Computed values

Formula & Symmetry & experiment & Method & dω/dP of the highest-frequency phonon [cm-1/GPa] & −∂ln ν/∂ln V for the topmost phonon mode & Lowest mode Grüneisen parameter γ$_i$, excluding modes below 50 cm-1 & Volumetric elastic modulus [GPa] \\
\hline
Cu$_2$S$_3$SeSiZn & Cm & - & r2SCAN & 7.1 & 1.21 & -0.6 & 84 \\
β-manganese tetraborate & - & - & r²SCAN+U & 3.9 & 0.72 & 0.01 & 221 \\
rock-salt strontium sulfide & Fm$\bar{3}$m & bulk modulus 58 GPa (powder) & r²SCAN+rVV10 & 7.3 & 2.09 & 2.09 & 54 \\
CrGa$_2$S$_4$ & P$\bar{1}$ & - & r²SCAN+rVV10 & 3.1 & 0.28 & -0.2 & 38 \\
ottemannite tin sesquisulfide & - & - & r²SCAN+rVV10 & 5.5 & 0.46 & -0.69 & 27 \\
AgNiGaF6 & P-31c & - & r²SCAN+U & 5.2 & 0.51 & -1.3 & 52 \\
orthorhombic LaYO3 & Pnma & - & r2SCAN & 5.0 & 1.16 & -1.0 & 143 \\
germanium ditelluride & I$\bar{4}$2d & - & r²SCAN+rVV10 & -1.2 & -0.07 & -0.4 & 13 \\
Zn2SiO4 & R-3 & - & r2SCAN & 6.8 & 0.95 & -3.5 & 137 \\
tetragonal barium magnesium disilicate & - & Ba2MgSi2O7 (C2/c): bulk modulus 85 GPa (high-pressure synchrotron X-ray diffraction) & r2SCAN & 9.2 & 0.84 & 0.14 & 90 \\
silver aluminium selenide & P4$_2$/m & - & r²SCAN+rVV10 & 5.6 & 0.19 & -0.4 & 15 \\
Zn2SeS & P-4m2 & - & r2SCAN & 5.7 & 1.43 & -0.8 & 71 \\
BiSbTe$_3$ & R3m & - & r²SCAN+rVV10 & 2.0 & 0.30 & 0.1 & 28 \\
Ge$_2$HfO$_6$ & C2/c & - & r2SCAN & 6.3 & 0.57 & -9.8 & 90 \\
scandium(III) sulfide & Fddd & - & r2SCAN & 4.6 & 0.75 & 0.4 & 61 \\
N$_2$TaTi & P4/mmm & - & r2SCAN & 3.5 & 2.11 & 1.0 & 326 \\